RPBE predicts that PbRuO3 (space group Pm-3m) (P = 5 GPa) has a net magnetization of 0.3 Bohr magnetons per atom.

LDA predicts that aluminium thiophosphate (space group I222) (remark: doubtful: it includes the strain energy of another functional's geometry) has a ΔEf of -0.6 eV atom⁻¹.

r2SCAN+rVV10 predicts that CdGeCO (space group P3m1) (in the SnGeCO lattice) has a calculated band-gap energy of 0.0 eV.

PBE gives HfZr2Ti3N6 (space group P3m1) (+1% isotropic strain within the (11-20) plane) a calculated band-gap energy of 0.0 eV.

PBEsol gives ordered In0.5Ga0.5Sb (space group P3m1) a G_Hill of 23.47 GPa, a VRH-averaged elastic modulus E of 60.16 GPa, an elastic stiffness coefficient c11 of 78.45 GPa, an elastic stiffness coefficient c12 of 32.10 GPa, an elastic stiffness coefficient c13 of 23.85 GPa and an elastic stiffness coefficient c33 of 97.28 GPa.

PBEsol predicts that Ag3CuCo2Sn2 (space group Amm2) (uniaxial [100] strain of +1.5%) has a net magnetization of 0.3 Bohr magnetons per atom.

PBE+rVV10L gives a 2D slab of bismuth tellurium iodide (+2% in-plane biaxial strain) (remark: doubtful) an electron affinity χ of 4.6 eV.

BLYP gives V3B2 (space group P4/mbm) (strained +4.5% in shear between [001] and [100]) a density of states within about 0.2 eV of the Fermi energy of 0.362 states/eV per atom.

PET-OMAD-S (machine-learned potential) gives Si2CSn (space group Pmm2) (P = 9 GPa) a mean atomic volume of 16 Å³ per atom.

PBE+U gives Rb2Pd3MnO6 (space group R-3m) a net magnetization of 0.0 Bohr magnetons per atom.

PET-MAD-S 1.6 (machine-learned potential) predicts that Ta3Nb2Ru5 (space group P4/mmm) (-3% biaxial strain in the (110) plane) (remark: doubtful: it relaxed to a cell whose proportions differ from the given one's by over 8%) has an energy relative to the unstrained structure of 24.16 meV atom⁻¹ and an average in-plane stress (tensile positive) of -9.112 GPa.

PBEsol predicts that titanium(IV) telluride (space group Pa-3) (in the HfTe2 lattice) has a net magnetization of 0.1 Bohr magnetons per atom.

LDA predicts that zinc-blende AlP (space group F-43m) has a ΔEf of -0.6 eV atom⁻¹. As measured, it has a formation enthalpy of -39.8 kcal/mol, or -0.863 eV/atom (298 K).

PBE predicts that Ba3Co8B6 (space group Fmmm) has an a of 5.361 Å, a length of lattice vector b of 9.862 Å and a lattice constant c of 16.22 Å.

PBEsol predicts that lithium gallium disulfide (space group P-3m1) (+3% biaxial (0001) strain at constant perpendicular cell length) has an energy relative to the unstrained structure of 16.17 meV atom⁻¹ and an average in-plane stress (tensile positive) of 5.137 GPa.

PBEsol gives Zn4Te2SSe (space group C2) (ordered, space group Amm2) a calculated band-gap energy of 0.9 eV.

PBE predicts that CrFeBAs (space group Pmn21) (in the CrFeBP lattice) has a density of states within about 0.2 eV of the Fermi energy of 0.571 states/eV per atom, a near-EF spin polarization of -15.63 % and a maximum atom-resolved spin moment of 1.152 μ_B.

r2SCAN predicts that Cd2ZnSeTe2 (space group Imm2) (+1% isotropic strain within the (100) plane) has a largest Se–ligand distance in the first coordination shell of 2.695 Å and a strain perpendicular to the (100) plane of -0.853 %.

LAK gives Ta5NbN3 (space group Cm) (remark: doubtful: it includes the strain energy of another functional's geometry) a ΔEf of -0.9 eV atom⁻¹.

PBEsol gives BaPbZrHfO6 (space group P4mm) (P = 5 GPa) a mean atomic volume of 14 Å³ per atom.

LAK gives rock-salt gallium mononitride a mean atomic volume of 10 Å³ per atom. As measured, GaN (P63mc) has a volume of 11.52 Å³/atom (diffraction).

r2SCAN predicts that LiAuGa2 (space group Fm-3m) has a density of states within about 0.2 eV of the Fermi energy of 0.245 states/eV per atom, an average Fermi velocity of 11.24 10⁵ m/s, a G_Hill of 13.50 GPa, a VRH-averaged elastic modulus E of 38.36 GPa, an elastic stiffness coefficient c11 of 82.88 GPa and an elastic stiffness coefficient c12 of 80.09 GPa.

r2SCAN+rVV10 predicts that ScAg2 (space group I4/mmm) has a calculated band-gap energy of 0.0 eV.

PBEsol gives Pb2GeSiO8 (space group Cmm2) (in the Sn2GeSiO8 lattice) a calculated direct band gap of 0.474 eV.

GFN1-xTB (tight binding) gives a sheet of CuBr a calculated band-gap energy of 3.4 eV.

PBE predicts that Ti4Fe6CoGe6 (space group Im-3m) has a net magnetization of 0.3 Bohr magnetons per atom.

r2SCAN predicts that Ta4NbVN6 (space group P-6) (at 7.5 GPa) has an a of 5.132 Å, a lattice constant c of 5.707 Å, a ρ of 12.14 g/cm3, a mean nearest-neighbour distance of 2.056 Å, a shortest V nearest-neighbour distance of 2.105 Å and a largest V–ligand distance in the first coordination shell of 2.105 Å.

LDA gives Mo2S2SeTe (space group P3m1) (+3% isotropic strain within the (0001) plane) (remark: doubtful: the gap is so narrow that the bands may be crossed or inverted) a calculated band-gap energy of 0.1 eV.

r2SCAN gives ordered Ge0.5Si0.5O2 (space group Cmmm) a mean atomic volume of 9 Å³ per atom.

PET-OMat-S (machine-learned potential) gives TaMoN2 (space group P-3m1) (remark: without LO-TO splitting) a highest Γ-point phonon frequency of 548 cm⁻¹.

PBEsol gives Hf2Ag (space group I4/mmm) a mean atomic volume of 20 Å³ per atom.

MACE-MPA-0 (machine-learned potential) gives hafnium(IV) silicate (space group Ima2) a ΔEf of -3.1 eV atom⁻¹. In experiments on HfSiO4 (hafnon (zircon structure), I41/amd), the formation enthalpy is -2050.6 kJ/mol, or -3.5422 eV/atom (298 K, drop solution calorimetry).